Formula; Space group; Case; experimental value; Theory; Remark; Result
PbBrI; R3m; +1.2% biaxial strain in the (0001) plane; -; optB88-vdW; -; calculated energy gap 2.41 eV
α-WC; -; -; -; DFT-r2SCAN; without LO-TO splitting; highest optical phonon frequency at Γ 618 cm⁻¹
monoclinic TaSbO₅; Pm, No. 6; -; -; PET-OMat-S (machine-learned potential); -; "shear modulus (VRH average) 66.00 GPa; VRH Young's modulus 176.0 GPa; Poisson's ratio νH in the Hill approximation 0.334; polycrystalline longitudinal sound velocity 6.413 km/s; shear sound speed (polycrystalline) 3.205 km/s; θD^el 442.8 K"
trigonal GaGe₂SbTe₅; P3m1, No. 156; -; -; rVV10; -; DOS within ~0.2 eV of EF 0.328 states/eV per atom
WN2; P-6m2; +1% uniaxial strain along [1-100]; -; DFT-PBEsol; -; static dielectric constant 13.7
ordered Sn₀.₅Ge₀.₅Se₀.₅Te₀.₅; -; ultrathin sheet; -; WC; doubtful; electron affinity (EA) 4.16 eV
hcp Cr; -; -; Cr (Im-3m): volume = 11.99 Å³/atom (diffraction); DFT-PBEsol; -; mean atomic volume 11.5 Å3/atom
trigonal ScGe₂GaTe₅; P3m1, No. 156; -; -; DFT (LDA); -; formation energy -0.41 eV per atom